We ran DFT (LDA) on HfSnO4 (I41/amd) and found that its atomic volume is 12.5 Å³/atom.
We ran MACE-MPA-0 (machine-learned potential) on Pb4CGe3 (P-4m2) (-3% biaxial strain in the (001) plane) and found that its atomic volume is 27.6 Å³/atom.
We ran PET-OMAD-S+D3(BJ) (machine-learned potential) on orthorhombic arsenic trisulfide (#62) and found that its atomic volume is 19.1 Å³/atom. Experimentally, As2S3 (P21/c) has a volume of 23.14 Å³/atom (diffraction).
When hexagonal YPd2Al (#194) is calculated with r2SCAN+SOC, the atomic volume is 18.7 Å³/atom.
When B5N2As3 (R3m) (at 3 GPa) is calculated with HSE03, the atomic volume is 10.3 Å³/atom.
When cubic NbCd3 (#221) is calculated with HISS, the atomic volume is 19.4 Å³/atom. Measurements on it find a volume of 18.72 Å³/atom (diffraction).
When orthorhombic Sc2TiZn3 (#65) is calculated with DFT (r2SCAN), the atomic volume is 17.4 Å³/atom.
We ran DFT (r2SCAN) on monoclinic calcium pyrophosphate (#12) and found that its atomic volume is 13.0 Å³/atom. Experiment gives Ca2P2O7 (P41) a volume of 12.27 Å³/atom (diffraction).
We ran rVV10 on SnGe3O6 (R3) and found that its atomic volume is 14.7 Å³/atom.
When orthorhombic magnesium orthogermanate (#74) is calculated with rigid-ion Morse (force field), the atomic volume is 10.6 Å³/atom. Experiment gives Mg2GeO4 (Fd-3m) a volume of 10.01 Å³/atom (diffraction).
When tetragonal Ga3P2Sb (#115) is calculated with PET-MAD-S 1.6+D3(BJ) (machine-learned potential), the atomic volume is 22.5 Å³/atom.
We ran hybrid DFT (HSE06) on orthorhombic KLi2P (#59) and found that its atomic volume is 21.5 Å³/atom.
When rhombohedral B7NSb6 (#146) is calculated with DFT (PBEsol), the atomic volume is 15.6 Å³/atom.
We ran DFT (r2SCAN) on LaYCu2Ge2 (P-3m1) and found that its atomic volume is 20.5 Å³/atom.
When monoclinic ordered PbSi0.5Ge1.5 (#8) (pressurized to 4 GPa) is calculated with DFT (r2SCAN), the atomic volume is 26.0 Å³/atom.
We ran DFT (PBEsol) on BeZnTe2 (Cm) and found that its atomic volume is 24.8 Å³/atom.